Calculated properties

Crystal, Space group, Case, Method, Remark, Result, measured
Ni2InSnBi2, P42/mcm, -, PET-OMat-S (machine-learned potential), -, isotropic shear modulus μ (Hill approximation) 17.50 GPa; Young's modulus E in the Hill approximation 48.55 GPa; elastic tensor component C11 124.9 GPa; elastic tensor component C12 43.09 GPa; elastic tensor component C13 45.31 GPa; elastic tensor component C33 130.1 GPa, -
AsSe2, -, "neutral As vacancy in a sheet, 30-atom cell", r2SCAN, -, work function Φ 5.38 eV, -
ScAuOSe, P21, "neutral v_O (site 1 of 2), 32-atom cell, from the pure elements", r2SCAN+D3(BJ)-ATM, doubtful: it includes the strain energy of another functional's geometry, ΔEf 6.23 eV, -
Fe2PtAu, -, "(110) film, about 8 Å thick, with Ag for the outermost Au", PBEsol, -, work function Φ 4.80 eV, -
Mg3Y3RhAgAu, P-6, -, r2SCAN, -, lattice constant a 7.582 angstrom; c 4.032 angstrom; D_calc 6.183 g cm⁻³; average nearest-neighbour interatomic distance 2.849 angstrom; mean interatomic distance between gold and its 6 nearest neighbouring atoms 2.757 angstrom, -
LuCu2O4, I41/a, -, r2SCAN, -, net magnetic moment μ 0.14 μ_B/atom, -
TiFe4Zn, F-43m, "neutral Fe_Zn, 24-atom cell, from the pure elements", LDA, doubtful: it includes the strain energy of another functional's geometry, ΔEf 0.24 eV, -
In2AlNAs2, P3m1, "(11-20) surface, 3.9 Å film", HSEsol, -, ionisation energy 5.98 eV, -
AuZnGe, F-43m, "Al substituting for Zn, 1 in 8", PBEsol, -, mean density of states in a window of roughly ±0.4 eV centred on EF 0.278 states/eV per atom, -
Y2SiSe, I41/amd, "(001) face, 8.6 Å film", HISS, doubtful: it includes the strain energy of another functional's geometry, surface formation energy 0.75 J m-2, -
AgInBi, Immm, "(001) face, 17.6 Å film", HSE06, doubtful, mean density of states in a window of roughly ±0.2 eV centred on EF 0.362 states/eV per atom, -
Cs6P2Se5S, Cm, -, WC, doubtful: it includes the strain energy of another functional's geometry, excess enthalpy over a mechanical mixture of R3m Cs3PS3 and R3m Cs3PSe3 1.323 meV atom⁻¹, -
antiperovskite Ca3TlN, -, -, rMS-RPBEl, -, mean density of states in a window of roughly ±0.4 eV centred on EF 0.654 states/eV per atom, -
ZrSi2O6, C2/c, -, r2SCAN+rVV10, -, volume 12.7 Å³/atom, -
Fe11Si5, Pm-3m, -, PBEsol+DMFT, -, largest long-lived d-shell local moment in the paramagnetic state 2.349 μB; max. d-shell μ_inst 2.610 μB, -
V3Cu, Cmmm, "(100) face, 9.2 Å film", HISS, doubtful: it includes the strain energy of another functional's geometry, surface formation energy 2.51 J m-2, -
CaRuO3, Pnma, "(001) surface, 7.9 Å film", PBEsol, doubtful, net magnetic moment μ 0.21 μ_B/atom, -
HfMoNi6, P-6m2, "Co_Ni (site 1 of 2), 1 in 18", MGGAC, -, mean density of states in a window of roughly ±0.4 eV centred on EF 0.725 states/eV per atom, -
VMoPt14, P4/mmm, "neutral vanadium on the Pt site (site 5 of 5), 32-atom cell", PBEsol, -, mean density of states in a window of roughly ±0.4 eV centred on EF 0.971 states/eV per atom; spin polarization near EF 6.69 %; total spin magnetic moment of the cell 0.878 μB; largest local spin magnetic moment μ_spin 0.513 μB, -
Pb2SSe, I41/amd, -, HSEsol, -, calculated direct band gap 0.697 eV, "PbS0.5Se0.5 (alloy, Fm-3m): band gap = 0.33 eV (300 K)"
LaNiO6I, P312, "(11-20) face, 10.4 Å film", PBEsol, -, net magnetic moment μ 0.11 μ_B/atom, -
Y2CS, P63/mmc, -, r2SCAN, -, volume 19.2 Å³/atom, -
Au3Ag12Cu, P4/mmm, "Pd_Au (site 1 of 2), 1 in 6", optPBE-vdW, doubtful: it includes the strain energy of another functional's geometry, substitution energy -0.01 eV, -
Ca2MgCu4, I4/mcm, "Cd substituting for Mg, 1 in 4", BEEF-vdW, -, mean density of states in a window of roughly ±0.4 eV centred on EF 0.467 states/eV per atom, -